## SmIr3B (space group Pm-3m), +1.5% biaxial strain in the (001) plane
DFT-r2SCAN results
remark: doubtful: the cells may be in different spin or electronic states, so their differences needn't come from the stated change
density of states within about 0.2 eV of the Fermi level: 0.939 states/eV per atom
spin polarisation near the Fermi level: 43.12 %
largest spin moment on one atom: 5.006 μB
energy relative to the unstrained cell: -29.37 meV/atom

## rhombohedral MoLu6O12
DFT-HSE06 results
volume: 12.9 Å³/atom

## rhombohedral aluminum carbide, [1-100], [11-20] shear strain component = +1.2%
LC-ωPBE results
computed band gap: 7.18 eV
experimental value: unstrained Al4C3 (R-3m): band gap = 2.3 eV (single crystal, optical absorption)

## gamma-TaNO, +1.6% equibiaxial strain in (100)
DFT-PBEsol results
energy relative to the unstrained cell: 7.369 meV/atom
mean in-plane stress, positive in tension: 5.643 GPa

## Fe2MgSr3O9 (space group P-3m1), cell parameters taken from Ba3MgFe2O9
DFT-HSE06 results
computed smallest direct gap: 1.349 eV
largest spin moment on one atom: 2.892 μB

## Pd9VTa2 (space group P4/mmm)
DFT-r2SCAN results
net magnetic moment: 0.26 μB/atom

## CsCl-type iron monoaluminide, [001], [110] shear strain component = +1.5%
PBEsol+DMFT results
largest lasting moment of a d shell in the paramagnet: 0.588 μB
largest instantaneous moment of a d shell: 1.730 μB
mass enhancement of the quasiparticles: 1.732

## IrRbPO6 (space group P312)
DFT-PBEsol results
remark: doubtful
volume: 14.5 Å³/atom